| compound | space group | case | theory | remark | result | expt. |
|---|---|---|---|---|---|---|
| ordered Hg0.2Cd0.8Te | R3m, #160 | - | r2SCAN+rVV10 | - | calculated band gap 0.62 eV | Hg0.2Cd0.8Te (alloy, F-43m): band gap = 1.05 eV (300 K, optical transmission) |
| Cd3InAsS3 | P3m1 | (10-10) surface | r2SCAN+rVV10 | - | surface energy 0.57 J/m2 | - |
| skutterudite Ge3Ir2Se3 | - | - | hybrid DFT (HSE06) | - | calculated least direct gap 1.44 eV | - |
| BaS7 | C2, #5 | - | DFT (r2SCAN) | - | bulk modulus 14 GPa | - |
| Ba6Cu3Sn3SbTe16 | R3c | temperature: 300 | DFT (r2SCAN) | - | lattice thermal conductivity along c at 300 K by the Boltzmann equation in r2SCAN 0.49 W/(m K) | - |
| GaS | R3m, #160 | - | HSE06+D3 | - | formation energy -0.77 eV/atom | GaS (P63/mmc): formation enthalpy = -50 kcal/mol (298 K) |
| Lu3Pd8Sb4 | Fm-3m, #225 | - | DFT (r2SCAN) | - | bulk modulus 130 GPa | - |
| AgHgCdInS4 | I-4, #82 | (110) surface | r2SCAN+rVV10 | - | surface energy 0.65 J/m2 | - |
| DyCu2Ge2 | I4/mmm, #139 | - | DFT (r2SCAN) | - | bulk modulus 113 GPa | - |
| Mg2HgAs2 | I4_1/acd, #142 | (112) surface | DFT (r2SCAN) | - | surface energy 0.42 J/m2 | - |
| Rb3Ag2GaSeS3 | P2_1/c, #14 | - | r2SCAN+rVV10 | - | volume 30.2 Å³/atom | - |
| NbOI2 | C2, #5 | - | r2SCAN+rVV10 | - | bulk modulus 30 GPa | - |
| ScIr2In | Fm-3m | - | DFT (r2SCAN) | - | formation energy -0.73 eV/atom | - |
| M'-fergusonite ErTaO4 | - | - | DFT (r2SCAN) | 4f moments left out | magnetic moment 0.00 μB/atom | - |
| Na3Cu3SeS2 | Cmcm | - | r2SCAN+rVV10 | - | density 4.11 g/cm³; energy above competing phases 28 meV/atom; cohesive energy 3.50 eV/atom | - |
| Ag2Sn2Si3As6 | I-42m, #121 | - | DFT (r2SCAN) | - | magnetic moment 0.00 μB/atom | - |